DFT results

[PET-OMat-S+D3(BJ) (machine-learned potential)] CaPS₃ in R3̄, +1.5% uniaxial strain along [1-100]: atomic volume = 23 Å^3/atom
[DFT-PBEsol] InCuTiCl₆ in P312, +1.5% biaxial strain in the (0001) plane: atomic volume = 25 Å^3/atom
[MACE-MPA-0+D3(BJ) (machine-learned potential)] MgTiO₃ in P4mm: atomic volume = 13 Å^3/atom [measured: MgTiO3 (R-3): volume 10.25 Å³/atom (diffraction)]
[DFT-PBEsol] Y₃Pd₂In₃ in P6̄2m, -0.8% biaxial strain in the (0001) plane: atomic volume = 22 Å^3/atom
[r²SCAN+SOC] LaAu₂SbAs in P4/nmm: atomic volume = 23 Å^3/atom
[SCAN] TiTa₂Ge₂ in P4/mbm: atomic volume = 16 Å^3/atom
[DFT-PBEsol] Ir3B2 in Imma, -0.5% uniaxial strain along [001]: atomic volume = 12 Å^3/atom
[HSE06+D3] GeH₃Cl in Cmc2₁: atomic volume = 17 Å^3/atom
[DFT-PBEsol] Ca₂FeBiO₆ in C2/m (remark: not the ground state; doubtful): atomic volume = 12 Å^3/atom
[MACE-MPA-0 (machine-learned potential)] V₂MoO₈ in C2: atomic volume = 14 Å^3/atom [measured: V2MoO8 (Cmm2): volume 13.18 Å³/atom (diffraction)]
[DFT (r2SCAN)] Zn₂In₃MnS₈ in R3̄m: atomic volume = 21 Å^3/atom
[r²SCAN+D3(BJ)] CTe2 in Ibam, at 6 GPa: atomic volume = 21 Å^3/atom
[DFT-PBEsol] K₂PbF₂I₄ in I4/mmm: atomic volume = 34 Å^3/atom
[DFT-PBEsol] Ag₂CuF₄ in Cmce, +0.5% biaxial strain in the (001) plane: atomic volume = 15 Å^3/atom
[LDA+U] KLaTi₂O₆ in Amm2, started as Amm2: atomic volume = 12 Å^3/atom
[DFT-PBEsol] Ti₅Pt₃Ni₂Ge₅ in C2, at 10 GPa: atomic volume = 15 Å^3/atom